Simulation summary

TiRu3 (space group Pm-3m) by PET-OMat-S (machine-learned potential) => bulk modulus 221 GPa
delafossite CuMnO2 (space group R-3m, #166) by SCAN => density of states within about 0.2 eV of the Fermi level 0.401 states/eV per atom, mean Fermi velocity 2.056 10⁵ m/s, spin polarisation near the Fermi level 100 %, largest spin moment on one atom 3.873 μB [experiment: CuMnO2 (triclinic, magnetically ordered, P-1): ordered moment 3.05 μB (powder, for Mn, earlier neutron diffraction)]
K4Na5Fe3F18 (space group P-3m1, #164) by PBE+U => volume 15.5 Å³ per atom
HfZrMoTe6 (space group P3m1, #156) by HSE06 => calculated band gap 0.00 eV
C4H5BrIN3 (space group P-1, #2) by rev-vdW-DF2 (remark: doubtful) => hole mass (harmonic mean over directions) 5.070 m_e
ZrTa5B6 (space group C2/m), -1% biaxial strain in the (001) plane by r2SCAN => longest distance from Ta to its first shell of neighbours 2.342 Å, strain normal to the (001) plane 0.633 %
WTiPt2 (space group Cmmm) by optB86b-vdW+SOC => density of states within about 0.2 eV of the Fermi level 0.635 states/eV per atom
ScTiCu2Si2 (space group P2_1/m, #11) by r2SCAN => density of states within about 0.4 eV of the Fermi level 0.485 states/eV per atom
TaMoAuAl5 (space group Pmm2) by HSE06 => density of states within about 0.2 eV of the Fermi level 0.231 states/eV per atom
Ta2Nb4As3Bi3 (space group Cm) by SOGGA => density of states within about 0.4 eV of the Fermi level 0.431 states/eV per atom
Hf4MoGe3 (space group I4/mcm, #140) by PET-MAD-S 1.6 (machine-learned potential) => shear modulus (Hill average) 65.94 GPa, Young's modulus (Hill average) 171.3 GPa, elastic constant C11 267.8 GPa, elastic constant C12 99.93 GPa, elastic constant C13 70.17 GPa, elastic constant C33 265.3 GPa
GeTiO3 (space group P4mm, #99), keeping the GeZrO3 lattice by HSE06 => onset of strong absorption (10 per μm) 4.119 eV, reflectance at 589 nm 14.76 %, refractive index at 589 nm 2.248, extinction coefficient at 589 nm 0.000, refractive index at 193 nm 2.939, extinction coefficient at 193 nm 1.055